Calculated properties

trigonal Sb(BO3)(TeO3) (space group P3, no. 143)
functional: a fit to the RPA's screening (on r2SCAN's bands)
inverse range of the screening: 1.39 Å⁻¹

orthorhombic Zn(OH)Cl (space group Pna2_1, no. 33)
functional: DFT-PBEsol
energy of formation: -1.21 eV per atom

tetragonal Nd14Bi6O15 (space group P-4m2, no. 115)
functional: DFT-r2SCAN
width of the clear window above the lowest plasmon: 0.56 eV
width of the hyperbolic range of photon energy: 1.72 eV
chroma C*: 41
lightness L*: 47
redness a*: 41
yellowness b*: -2

hexagonal ErHgGa (space group P6_3mc, no. 186)
functional: DFT-r2SCAN
density: 11.26 g/cm³
energy above competing phases: -21 meV/atom
states at Fermi level: 0.12 per eV per atom

KTlIn2TeSe3 (space group P4/mbm)
functional: r2SCAN+rVV10
lattice thermal conductivity along a at 300 K by the Boltzmann equation in r2SCAN: 0.49 W/(m K)
lattice thermal conductivity along b at 300 K by the Boltzmann equation in r2SCAN: 0.49 W/(m K)
lattice thermal conductivity along c at 300 K by the Boltzmann equation in r2SCAN: 0.75 W/(m K)
free path beyond which half of the heat is carried at 300 K by the Boltzmann equation in r2SCAN: 11.9 nm
mean lattice thermal conductivity with one isotope of each element at 300 K by the Boltzmann equation in r2SCAN: 0.59 W/(m K)
share of the heat-carrying phonons' scattering that is by four-phonon collisions at 300 K by the Boltzmann equation in r2SCAN: 19.0 %

monoclinic zirconium triselenide (ZrSe3) (space group P2_1/m, no. 11)
functional: DFT-HSE06
complexity factor of the electrons in HSE06: 5.4
electron mass in HSE06, in the lightest direction: 0.13 mₑ
electron mass in HSE06, in the heaviest direction: 5.57 mₑ
least vertical distance from the electrons' band to the next, near its edge, in HSE06: 0.19 eV
assured complexity factor of the electrons in HSE06: 5.4
assured density-of-states mass of the electrons in HSE06: 1.12 mₑ

monoclinic zinc molybdenum oxide (ZnMoO4) (space group P2/c, no. 13)
functional: r2SCANh
remark: without LO-TO splitting
top optical phonon: 905 cm⁻¹
observed: highest zone-centre phonon = 878 cm⁻¹ (powder, FT-Raman)

triclinic K2Cu3(SeO3)4 (space group P-1, no. 2)
functional: DFT-r2SCAN
remark: the magnetic order is undecided
net moment: 0.05 μB per atom